First-principles data

Compound & Space group & System & experiment & Method & Remark & ω$_{max}$(Γ) [1/cm] \\
\hline
Sn₆SSeTe₄ & P3̄m1 & - & - & MACE-MPA-0 (machine-learned potential) & without LO-TO splitting & 179 \\
MoCo$_2$Ti & I4/mmm, No. 139 & - & - & MACE-MPA-0 (machine-learned potential) & without LO-TO splitting & 266 \\
Ni$_5$CuIn$_9$ & P31m, No. 157 & - & - & DFT-PBEsol & without LO-TO splitting & 220 \\
Ba$_2$RuPbS$_6$ & P4/mmm, No. 123 & - & - & MACE-MPA-0 (machine-learned potential) & without LO-TO splitting & 368 \\
Mn3Cr3Ge2 & R32 & - & - & MACE-MPA-0 (machine-learned potential) & without LO-TO splitting & 273 \\
Ta$_3$Mn$_8$Zn & P3m1, No. 156 & - & - & MACE-MPA-0 (machine-learned potential) & without LO-TO splitting & 262 \\
C$_2$H$_6$Cl$_5$TaTe & Cmc2$_1$, No. 36 & 2 GPa & - & rVV10 & without LO-TO splitting & 3114 \\
CuFeSb & P4/nmm & - & - & DFT-r2SCAN & without LO-TO splitting & 244 \\
carbonyl sulfide & R3m, No. 160 & 1.5 GPa & COS (R3m): highest zone-centre phonon 2004 cm⁻¹ (film, 65 K, infrared transmission at normal incidence) & optB88-vdW & without LO-TO splitting & 1948 \\
LaAu$_2$GeSb & P4/nmm, No. 129 & - & - & MACE-MPA-0 (machine-learned potential) & without LO-TO splitting & 179 \\
TiNb$_2$Ru$_4$Al & R$\bar{3}$m, No. 166 & - & - & DFT-PBEsol & without LO-TO splitting & 308 \\
BaLuAuS$_2$Te & Cmcm, No. 63 & - & - & PET-MAD-S 1.6+D3(BJ) (machine-learned potential) & without LO-TO splitting & 270 \\
Co3AuNi4 & Cm & - & - & PET-OMat-S (machine-learned potential) & without LO-TO splitting & 282 \\
RhCoNi$_2$Pt$_2$ & Cm, No. 8 & - & - & MACE-MPA-0 (machine-learned potential) & without LO-TO splitting & 248 \\
BaCd$_3$O$_4$ & Cmmm, No. 65 & - & - & PET-OMat-S (machine-learned potential) & without LO-TO splitting & 497 \\
RuPt$_2$Ni$_2$Co$_5$ & P4mm, No. 99 & - & - & PET-OMat-S (machine-learned potential) & without LO-TO splitting & 241 \\